{"formula": "Hf", "sg": "P6/mmm", "experimental value": "Hf (P63/mmc): volume 22.38 Å³/atom (diffraction)", "xc": "PET-MAD-S 1.6 (machine-learned potential)", "volume [Å³/atom]": 22}
{"formula": "ordered W0.25Mo0.75Se0.5Te1.5", "sg": "P3m1", "case": "-1.2% biaxial strain in the (0001) plane", "xc": "r2SCAN+rVV10", "volume [Å³/atom]": 24}
{"formula": "intermetallic Cu3Mn", "sg": "Pmmm", "case": "-3% biaxial strain in the (001) plane", "xc": "PBEsol", "volume [Å³/atom]": 11}
{"formula": "F2NbTe", "sg": "P4/mmm", "xc": "SevenNet-l3i5 (machine-learned potential)", "volume [Å³/atom]": 23}
{"formula": "ordered Ba0.5Ca0.5F2", "sg": "P4/mmm", "xc": "r²SCAN", "volume [Å³/atom]": 16}
{"formula": "wurtzite MgO", "sg": "P63mc", "experimental value": "MgO (Fm-3m): volume 9.44 Å³/atom (diffraction)", "xc": "r²SCAN", "volume [Å³/atom]": 12}
{"formula": "tantalum arsenide (TaAs)", "sg": "I41md", "xc": "SevenNet-0 (machine-learned potential)", "volume [Å³/atom]": 18}
{"formula": "FePd", "sg": "R-3m", "xc": "PBE", "volume [Å³/atom]": 14}
{"formula": "palladium nickel silicide (Pd3Ni5Si8)", "sg": "Cm", "case": "-1.5% uniaxial strain along [001]", "xc": "PBE", "volume [Å³/atom]": 13}
{"formula": "19H-CSi", "case": "+4.5% uniaxial strain along [0001]", "experimental value": "unstrained CSi (P3m1): volume 10.34 Å³/atom (diffraction)", "xc": "MACE-MPA-0 (machine-learned potential)", "volume [Å³/atom]": 11}
{"formula": "AlB2N3", "sg": "Cc", "xc": "r²SCAN", "volume [Å³/atom]": 9}
{"formula": "Hf6CN5", "sg": "P-3m1", "case": "+1% uniaxial strain along [1-100]", "xc": "PET-OMat-S (machine-learned potential)", "volume [Å³/atom]": 12}
{"formula": "AsO4Sc", "sg": "I-4", "xc": "r²SCAN", "volume [Å³/atom]": 23}
{"formula": "manganese nickel lithium antimonide (Mn2NiLiSb2)", "sg": "R3m", "xc": "PET-OMat-S (machine-learned potential)", "volume [Å³/atom]": 18}
{"formula": "ordered CsPbCl1.5Br1.5", "sg": "Pmm2", "xc": "PET-MAD-S 1.6+D3(BJ) (machine-learned potential)", "volume [Å³/atom]": 39}
{"formula": "CN3Zr6", "sg": "R3", "case": "+0.75% uniaxial strain along [0001]", "xc": "r²SCAN", "volume [Å³/atom]": 15}